{"formula": "tetragonal Y3AsTe2", "sg": "I4/mmm, #139", "xc": "r2SCAN+rVV10", "volume [Å³/atom]": 27.5}
{"formula": "orthorhombic Y12Pd5In", "sg": "Immm, #71", "xc": "r2SCAN meta-GGA", "volume [Å³/atom]": 26.5}
{"formula": "trigonal Sc2NH", "sg": "P3m1, #156", "xc": "DFT (PBEsol)", "volume [Å³/atom]": 11.9}
{"formula": "orthorhombic Lu3TaO7", "sg": "C222_1, #20", "xc": "r2SCAN meta-GGA", "volume [Å³/atom]": 12.8}
{"formula": "ScMn2Ga5", "sg": "I4/mmm", "xc": "r2SCAN meta-GGA", "volume [Å³/atom]": 15.5}
{"formula": "orthorhombic Ti63Ga", "sg": "Fmm2, #42", "xc": "r2SCAN meta-GGA", "volume [Å³/atom]": 17.2}
{"formula": "paraguanajuatite (bismuth selenide)", "xc": "r2SCAN+rVV10", "volume [Å³/atom]": 29.1, "experiment": "volume 28.38 Å³/atom (diffraction)"}
{"formula": "tetragonal RaPbCl2F2", "sg": "P4mm, #99", "xc": "HSE06 hybrid DFT", "volume [Å³/atom]": 23.1}
{"formula": "orthorhombic IrZnIn", "sg": "Pnma, #62", "xc": "r2SCAN meta-GGA", "volume [Å³/atom]": 16.6}
{"formula": "C15 TmIr2", "xc": "r2SCAN meta-GGA", "volume [Å³/atom]": 17.4, "experiment": "volume 17.42 Å³/atom (diffraction)"}
{"formula": "orthorhombic CsAgHfSe3", "sg": "Cmcm, #63", "xc": "r2SCAN+rVV10", "volume [Å³/atom]": 27.4}
{"formula": "monoclinic Ta3W6Mo", "sg": "P2_1/m, #11", "xc": "r2SCAN meta-GGA", "volume [Å³/atom]": 16.4}